According to revPBE, Ru2O3 (ruthenium(III) oxide) [C2/c] (remark: doubtful: it includes the strain energy of another functional's geometry) has a ΔH_f of -0.59 eV per atom. According to DFT-PBEsol, a Sn atom occupying a Ga lattice site (SnGa) in luzonite Al0.25Ga0.75As [P-43m] (1 in 12) has a substitution energy E_sub of 1.32 eV. According to DFT-PBEsol, CdGa2S4 [C2] has a direction-averaged hole mass m_h (harmonic mean) of 0.446 m0. Experiment gives CdGa2S4 (I-4) a hole mass of 0.59 m_e (single crystal, 10 K, analysis of measured exciton spectra). According to DFT-PBE, the (11-20) surface of AlBN2 [P3m1] (10.0 Å film) has a calculated direct gap E_g,dir of 2.686 eV. According to DFT (LDA), a two-dimensional (2D) nanosheet of ordered GaTe0.25Se0.75 [P2/m] (1 layer) (remark: doubtful) has an electron affinity (EA) of 4.13 eV. According to PBE0@PBE, the (001) surface of KNaTe [Pnma] (4.7 Å film) has a calculated VBM–CBM gap of 3.20 eV. According to DFT (LDA), the (010) surface of Sr2PbO4-type cadmium stannate (10.0 Å film) (remark: doubtful: it includes the strain energy of another functional's geometry) has a γ_surf of 1.28 J/m^2. At the DFT-PBEsol level, ordered CsPbI1.5Cl0.5Br [Fmmm] shows a ΔH_f of -1.31 eV per atom. According to PBE0@PBE, a two-dimensional (2D) nanosheet of ordered In0.5Ga0.5S0.5Se0.5 [R3m] (3 layers) has a calculated VBM–CBM gap of 2.23 eV. According to DFT (LDA), a Fe atom occupying a Cu lattice site (FeCu) in a sheet of C2CuN2S2 (1 in 5) (remark: not the ground state) has a cell length a of 3.613 Å, a b of 5.428 Å, a z_max − z_min of the atomic positions of 4.046 Å, a doped-site bond distance d_avg, averaged over the 2 nearest neighbours of 1.810 Å and a relative change in area per atom of -2.394 %. According to DFT-PBEsol, the (010) surface of O2RhS2W [Cmmm] (8.0 Å film) has a work function of 5.47 eV. At the DFT-PBEsol level, a S atom occupying a C lattice site (SC) (next to 6 Zr) in C4NbZr3 [R-3m] (1 in 16) shows a N(E) within ~0.4 eV of E_F of 0.248 states/eV per atom. According to DFT-PBE, a (001)-oriented film of AgLi (about 9 Å thick, with Zn for the outermost Ag) (remark: doubtful) has a N(E) within ~0.2 eV of E_F of 0.498 states/eV per atom. According to PET-OMat-S (machine-learned potential), a neutral Zn vacancy (VZn) in ordered Cd0.75Zn0.25S0.25Se0.75 [R3m] (32-atom cell, from the pure elements) has a formation energy of 3.39 eV. According to MACE-MPA-0 (machine-learned potential), a Pb atom occupying a Ga lattice site (PbGa) in ordered Ga0.5Al1.5O3 [R-3] (1 in 4) has a substitution energy E_sub of 4.48 eV. According to SevenNet-0 (machine-learned potential), Fe2NiPt3 [P2/m] has a lowest optical phonon frequency at Γ (imaginary shown as negative) of 48.02 cm-1.